When unstrained Sr3Ru2O7 (I4/mmm) is measured, a = 3.887, c = 20.732 Å (295 K, powder X-ray diffraction). PBEsol predicts that Sr$_{3}$Ru$_{2}$O$_{7}$ (No. 139) (-4.5% uniaxial strain along [110]) has a lattice constant a of 3.821 Å, a lattice constant c of 20.81 Å, a density of 6.313 g/cm³, a mean distance to the nearest neighbour of 2.091 Å, a shortest distance from O to its first shell of neighbours of 1.911 Å and a longest distance from O to its first shell of neighbours of 2.056 Å.

PBEsol predicts that AgCuPdGe (No. 216) has a bulk modulus of 141 GPa.

PBEsol predicts that W$_{4}$Mo$_{3}$ (No. 12) (+1.5% uniaxial strain along [001]) has a density of states within about 0.2 eV of the Fermi level of 0.532 states/eV per atom, an energy relative to the unstrained cell of 3.282 meV/atom and a uniaxial stress, positive in tension of 4.911 GPa.

PBEsol gives Ba2Hf7Se16 (R-3) an energy of formation of -1.4 eV per atom.

PBE gives CsAuF$_{2}$ (No. 166) (on the lattice of CsAgF2) a calculated smallest direct gap of 0.469 eV.

Stillinger-Weber (force field) gives Hg$_{8}$Se$_{2}$Te$_{3}$S$_{3}$ (No. 6) a shear modulus (Hill average) of 16.96 GPa, a Young's modulus (Hill average) of 45.82 GPa, a Poisson's ratio (Hill average) of 0.351, a longitudinal speed of sound in a polycrystal of 3.028 km/s, a transverse speed of sound in a polycrystal of 1.450 km/s and an elastic Debye temperature of 158.3 K.

PBE predicts that TaW$_{2}$Mo$_{2}$ (No. 42) has a volume of 16 Å³ per atom.

r2SCAN+rVV10 gives Ge$_{2}$InSbTe$_{5}$ (No. 160) a volume of 30 Å³ per atom.

PET-OMAD-S (machine-learned potential) gives Hf3Zr2C2N3 (R3m) (+0.8% biaxial strain in the (0001) plane) a volume of 12 Å³ per atom.

When unstrained Ba2PCl (R-3m) is measured, a = 4.631, c = 22.71 Å (diffraction). When unstrained Ba2PCl (anti-α-NaFeO2 type, R-3m) is measured, the density is 4.01 g/cm³. PBEsol gives Ba$_{2}$PCl (No. 166) (+1.6% uniaxial strain along [11-20]) a lattice constant c of 22.18 Å, a density of 4.151 g/cm³, a mean distance to the nearest neighbour of 3.184 Å, a shortest distance from Ba to its first shell of neighbours of 3.135 Å, a longest distance from Ba to its first shell of neighbours of 3.356 Å and a mean transverse strain of -0.511 %.

MACE-MPA-0 (machine-learned potential) gives InGaAlAs$_{3}$ (No. 156) (remark: without LO-TO splitting) a top optical phonon of 334 cm⁻¹.

PBE+D3(BJ) predicts that Ga4SeS3 (P3m1) (-1.6% biaxial strain in the (0001) plane) has a hole mass (harmonic mean over directions) of 0.384 m_e, an energy relative to the unstrained cell of 5.156 meV/atom and a mean in-plane stress, positive in tension of -2.193 GPa.

PET-OMat-S (machine-learned potential) predicts that FePtCo (P3m1) has an energy of formation of 0.0 eV per atom.

PET-OMat-S (machine-learned potential) predicts that CdGeNSb (P3m1) has an elastic constant C44 of 10.56 GPa, a Poisson's ratio (Hill average) of 0.326, a longitudinal speed of sound in a polycrystal of 3.768 km/s, a transverse speed of sound in a polycrystal of 1.917 km/s and an elastic Debye temperature of 225.2 K.

HSE06 predicts that a sheet of Sc2P2SeS3Te2 has a calculated smallest direct gap of 1.696 eV.

PBE predicts that TiNb$_{3}$C$_{2}$N$_{2}$ (No. 156) (-0.5% biaxial strain in the (0001) plane) has a density of states within about 0.4 eV of the Fermi level of 0.527 states/eV per atom, an energy relative to the unstrained cell of 1.153 meV/atom and a mean in-plane stress, positive in tension of -3.221 GPa.

RPBE+D3 predicts that kesterite Cu$_{2}$ZnSnSe$_{4}$ (-2.25% biaxial strain in the (001) plane) has an energy relative to the unstrained cell of 4.715 meV/atom and a mean in-plane stress, positive in tension of -1.505 GPa.

vdW-DF-cx gives BaSrHf2O6 (P4/mmm) (-0.8% biaxial strain in the (001) plane) a calculated smallest direct gap of 3.816 eV.

PBE gives rock-salt LuSe (remark: without LO-TO splitting) a top optical phonon of 178 cm⁻¹.

Experiment gives unstrained NbO2 (I41/a) a band gap of 0.88 eV. AM05 predicts that NbO$_{2}$ (No. 12) (-1.2% biaxial strain in the (100) plane) has a calculated band gap of 0.0 eV.

LDA gives ScAlN$_{2}$ (No. 187) (+3% shear strain between [1-100] and [0001]) a mean distance to the nearest neighbour of 2.018 Å, a shortest distance from Sc to its first shell of neighbours of 2.018 Å and a longest distance from Sc to its first shell of neighbours of 2.152 Å.

PBE gives Ir$_{2}$PtNiGe$_{4}$ (No. 6) a mean distance from the Ge site to its 8 nearest neighbours of 2.655 Å.

SevenNet-0 (machine-learned potential) gives HfZr$_{4}$S$_{10}$ (No. 87) a lowest optical phonon at the zone centre (negative if imaginary) of 79.82 cm⁻¹.

PBE predicts that a two-dimensional crystal of InGaSSe (-0.5% biaxial strain in its plane) has a hole mass (harmonic mean over directions) of 0.294 m_e, an energy relative to the unstrained cell of 0.548 meV/atom and a mean in-plane stress, positive in tension of -0.391 N/m.

PW91 predicts that a two-dimensional crystal of GaTe has an electron affinity of 3.8 eV.

When unstrained BiOCl (P4/nmm) is measured, a = 3.887, c = 7.354 Å (single crystal, single-crystal X-ray diffraction). When unstrained BiOCl (bismoclite, P4/nmm) is measured, the density is 7.72 g/cm³. PBE+D3(BJ) predicts that tetragonal BiOCl (P4/nmm) (+1% uniaxial strain along [001]) has a lattice constant a of 3.901 Å, a lattice constant c of 7.401 Å, a density of 7.681 g/cm³, a mean distance to the nearest neighbour of 2.575 Å, a shortest distance from O to its first shell of neighbours of 2.331 Å and a longest distance from O to its first shell of neighbours of 2.331 Å.

LDA predicts that VSn$_{3}$S$_{8}$ (No. 10) (-0.75% uniaxial strain along [100]) has a net moment of 0.1 μB per atom.

PBEsol gives Zn$_{6}$O$_{4}$SeS (No. 164) a density of states within about 0.4 eV of the Fermi level of 0.098 states/eV per atom.

PBEsol predicts that Sc4AlN5 (R-3m) (-1.2% uniaxial strain along [0001]) has a mean transverse strain of 0.225 %.

As measured, TaTe2 (C2/m) has a = 14.76, b = 3.63, c = 9.32 Å (X-ray diffraction at room temperature, on the paper's own axes) and a density of 9.4 g/cm³. PBE+D3(BJ) predicts that 1T'-TaTe$_{2}$ has a lattice constant a of 14.50 Å, a lattice constant b of 3.605 Å, a lattice constant c of 9.247 Å, a density of 9.572 g/cm³, a mean distance to the nearest neighbour of 2.739 Å and a β of the conventional cell of 110.1 °.

HSE03 predicts that Cu$_{2}$ScAlO$_{4}$ (No. 10) has a calculated band gap of 3.2 eV.

Measurements on unstrained LaAlO3 (amorphous) find a band gap of 5.6 eV. GW (G0W0@PBE) gives cubic perovskite LaAlO$_{3}$ (+1% biaxial strain in the (001) plane) a calculated band gap of 4.5 eV.